Formula, Space group, Functional, Remark, E_form [eV per atom], experiment
B₄NP₃, #156, vdW-DF3-opt2, -, -0.31, -
Co₂PdNi₂, #12, HSE06, -, -0.20, -
RbLiHgTe, #216, PET-OMat-S (machine-learned potential), -, -0.58, -
MgSc₃Ir₂, #123, SCAN, -, -0.86, -
LuLiO₂, #194, r²SCAN+D3(BJ), -, -3.09, -
Hf₃CuZn₂, #123, HSE06, -, -0.13, -
Sn₂Si₂CGe₃, #8, LAK, doubtful: it includes the strain energy of another functional's geometry, 0.31, -
ZnLu₂O₄, #227, PBEsol, -, -2.86, -
Zn3Cd2HgTe6, P3m1, r²SCAN, -, -0.48, -
ZrPd₆Pt₂, #71, PBEsol, -, -0.46, -
Zr₂W₂C₃, #44, PBEsol, -, -0.40, -
TiTaAlN, P-6m2, LDA, -, -1.17, -
SrGe₄Se₅, #71, HSE06, -, -0.52, -
CaTiPt₂Al, #119, LDA, -, -0.94, -
CdTiO₃, #161, optB88-vdW, -, -2.52, "CdTiO3 (R-3): formation enthalpy = -1231 kJ/mol (298 K, Barin's thermochemical tables)"
MgLa₂Y, #99, PBEsol, -, -0.04, -